{"formula": "TiNbP2", "sg": "P-3m1", "case": "on the lattice of TiWP2", "xc": "hybrid DFT (HSE06)", "remark": "without LO-TO splitting", "top zone-centre optical mode [cm^-1]": 431}
{"formula": "Al2Ga2Te3O3", "sg": "Cm", "xc": "rVV10", "remark": "without LO-TO splitting", "top zone-centre optical mode [cm^-1]": 782}
{"formula": "Mg2Cd2STe3", "sg": "Cm", "case": "-1.2% biaxial strain in the (001) plane", "xc": "DFT (PBEsol)", "remark": "without LO-TO splitting", "top zone-centre optical mode [cm^-1]": 296}
{"formula": "Ag2AuTi", "sg": "I4/mmm", "xc": "PET-OMat-S (machine-learned potential)", "remark": "without LO-TO splitting", "top zone-centre optical mode [cm^-1]": 210}
{"formula": "rock-salt indium(III) phosphide", "measured": "InP (zinc blende (B3), F-43m): highest zone-centre phonon = 306.9 cm⁻¹ (confocal micro-Raman)", "xc": "PET-OMAD-S (machine-learned potential)", "remark": "without LO-TO splitting", "top zone-centre optical mode [cm^-1]": 172}
{"formula": "TlRbCs2Cl4", "sg": "I4/mmm", "case": "[001] axis strained uniaxially by -2%", "xc": "PET-OMAD-S (machine-learned potential)", "remark": "without LO-TO splitting", "top zone-centre optical mode [cm^-1]": 154}
{"formula": "Pt2PdSb2", "sg": "R-3m", "case": "+2% strain along the [1-100] axis, no transverse cell relaxation", "xc": "DFT (r2SCAN)", "remark": "without LO-TO splitting", "top zone-centre optical mode [cm^-1]": 175}
{"formula": "chalcopyrite AGS", "sg": "I-42d", "case": "[001] axis strained uniaxially by +0.75%", "measured": "unstrained AgGaS2 (I-42d): highest zone-centre phonon = 368 cm⁻¹ (a transverse E mode)", "xc": "DFT (r2SCAN)", "remark": "without LO-TO splitting", "top zone-centre optical mode [cm^-1]": 357}
{"formula": "CsSbS2", "sg": "R-3m", "xc": "vdW-DF-C09", "remark": "without LO-TO splitting", "top zone-centre optical mode [cm^-1]": 253}
{"formula": "RbCs3Br4", "sg": "Cmmm", "xc": "DFT (r2SCAN)", "remark": "without LO-TO splitting", "top zone-centre optical mode [cm^-1]": 88}
{"formula": "Mg2H2O3", "sg": "P-3m1", "xc": "PET-OMAD-S+D3(BJ) (machine-learned potential)", "remark": "without LO-TO splitting", "top zone-centre optical mode [cm^-1]": 3740}
{"formula": "antifluorite lithia", "case": "+4.5% shear deformation between [001] and [110]", "measured": "unstrained Li2O (antifluorite, Fm-3m): highest zone-centre phonon = 520 cm⁻¹ (powder, Raman spectroscopy)", "xc": "DFT (r2SCAN)", "remark": "without LO-TO splitting", "top zone-centre optical mode [cm^-1]": 553}
{"formula": "TiVSiC3", "sg": "P3m1", "xc": "MACE-MPA-0 (machine-learned potential)", "remark": "without LO-TO splitting", "top zone-centre optical mode [cm^-1]": 663}
{"formula": "scheelite-type scandium orthovanadate", "sg": "I41/a", "measured": "highest zone-centre phonon = 826.1 cm⁻¹ (powder, Raman)", "xc": "vdW-DF3-opt1", "remark": "without LO-TO splitting", "top zone-centre optical mode [cm^-1]": 822}
{"formula": "AlGaSSe2", "sg": "Cc", "case": "under biaxial strain of -3% in the (001) plane", "xc": "hybrid DFT (HSE06)", "remark": "without LO-TO splitting", "top zone-centre optical mode [cm^-1]": 495}
{"formula": "InScYN3", "sg": "Imm2", "xc": "DFT (PBEsol)", "remark": "without LO-TO splitting", "top zone-centre optical mode [cm^-1]": 531}
{"formula": "AlGa2In2As5", "sg": "I-4m2", "xc": "DFT (PBEsol)", "remark": "without LO-TO splitting", "top zone-centre optical mode [cm^-1]": 359}
{"formula": "MgLa2InN", "sg": "P4/mmm", "xc": "DFT (PBEsol)", "remark": "without LO-TO splitting", "top zone-centre optical mode [cm^-1]": 333}
{"formula": "PbRb2GeBr6", "sg": "R-3", "case": "under 3 GPa pressure", "xc": "DFT (r2SCAN)", "remark": "without LO-TO splitting", "top zone-centre optical mode [cm^-1]": 181}
{"formula": "PtBaNa2O4", "sg": "I-4m2", "xc": "HSE03", "remark": "without LO-TO splitting", "top zone-centre optical mode [cm^-1]": 730}
{"formula": "AgIrCaBaN", "sg": "Imma", "case": "+1% (001) biaxial strain, out-of-plane dimension fixed", "xc": "DFT (PBEsol)", "remark": "without LO-TO splitting", "top zone-centre optical mode [cm^-1]": 829}
{"formula": "PdY", "sg": "Cmcm", "case": "[010] axis strained uniaxially by +2.4%", "xc": "hybrid DFT (HSE06)", "remark": "without LO-TO splitting", "top zone-centre optical mode [cm^-1]": 159}
{"formula": "Y6SnGeC2", "sg": "Fm-3m", "xc": "DFT (LDA)", "remark": "without LO-TO splitting", "top zone-centre optical mode [cm^-1]": 512}
{"formula": "Ag3Pt", "sg": "Pm-3m", "xc": "DFT (r2SCAN)", "remark": "without LO-TO splitting", "top zone-centre optical mode [cm^-1]": 176}
{"formula": "TiHf3CN3", "sg": "Pmmm", "xc": "DFT (r2SCAN)", "remark": "without LO-TO splitting", "top zone-centre optical mode [cm^-1]": 652}
{"formula": "Ni4LaSc", "sg": "F-43m", "xc": "DFT (PBEsol)", "remark": "without LO-TO splitting", "top zone-centre optical mode [cm^-1]": 282}
{"formula": "MoGaO4F", "sg": "P4/nmm", "case": "under 8 GPa pressure", "xc": "HSE12s", "remark": "without LO-TO splitting", "top zone-centre optical mode [cm^-1]": 1092}
{"formula": "Al2CuNi", "sg": "P4/mmm", "xc": "DFT (PBEsol)", "remark": "without LO-TO splitting", "top zone-centre optical mode [cm^-1]": 350}
{"formula": "NbNiB4", "sg": "Cmmm", "xc": "PET-OMat-S (machine-learned potential)", "remark": "without LO-TO splitting", "top zone-centre optical mode [cm^-1]": 1022}
{"formula": "CoTa2", "sg": "I4/mcm", "case": "under biaxial strain of -2% in the (110) plane", "xc": "DFT (r2SCAN)", "remark": "without LO-TO splitting", "top zone-centre optical mode [cm^-1]": 351}
{"formula": "LaPtIn3", "sg": "I4mm", "xc": "optB88-vdW", "remark": "without LO-TO splitting", "top zone-centre optical mode [cm^-1]": 184}
{"formula": "HgMn3S3Te", "sg": "Pmm2", "xc": "SevenNet-0 (machine-learned potential)", "remark": "not the ground state; without LO-TO splitting", "top zone-centre optical mode [cm^-1]": 278}